Within PET-OMat-S+D3(BJ) (machine-learned potential), trigonal In3GaSe2S2 (No. 156) (-3% biaxial strain parallel to (0001)) (remark: without LO-TO splitting) is found to have a top zone-centre optical mode of 312 cm^-1. trigonal TaWCN (No. 156) was studied in PET-OMat-S (machine-learned potential) (remark: without LO-TO splitting), where its top zone-centre optical mode equals 676 cm^-1. Within DFT-PBE, a sheet of GeSe (remark: without LO-TO splitting) is found to have a top zone-centre optical mode of 232 cm^-1. Within EAM (force field), hexagonal TaTiAl6 (No. 187) (remark: without LO-TO splitting) is found to have a top zone-centre optical mode of 297 cm^-1. As measured, GaSb (F-43m) has a highest zone-centre phonon of 226 cm⁻¹ (by Raman scattering, on a bulk sample). Within MACE-MPA-0 (machine-learned potential), cubic GaSb (remark: without LO-TO splitting) is found to have a top zone-centre optical mode of 199 cm^-1. Within DFT-PBE, Sc8InGaAl2N12 (P-1) (-4.5% biaxial strain in the (001) plane, other dimensions held) (remark: without LO-TO splitting) is found to have a top zone-centre optical mode of 766 cm^-1. InGa3N4 (P-4m2) (+1.2% biaxial strain in the (001) plane) was studied in DFT-PBEsol (remark: without LO-TO splitting), where its top zone-centre optical mode equals 650 cm^-1. Within rev-vdW-DF2, GeO (P4/nmm) (remark: without LO-TO splitting) is found to have a top zone-centre optical mode of 471 cm^-1. orthorhombic HfTiSi4 (No. 38) was studied in PET-OMAD-S (machine-learned potential) (remark: without LO-TO splitting), where its top zone-centre optical mode equals 446 cm^-1. monoclinic CuNbO3 (No. 9) was studied in MACE-MPA-0+D3(BJ) (machine-learned potential) (remark: without LO-TO splitting), where its top zone-centre optical mode equals 764 cm^-1. Within Stillinger-Weber (force field), trigonal Hg4S3Se (No. 156) (remark: without LO-TO splitting) is found to have a top zone-centre optical mode of 346 cm^-1. Experiment gives HgTe (zinc blende, F-43m) a highest zone-centre phonon of 116 cm⁻¹ (film, 1.5 K, resonant Raman scattering). HgTe (P63mc) was studied in Stillinger-Weber (force field) (remark: without LO-TO splitting), where its top zone-centre optical mode equals 171 cm^-1.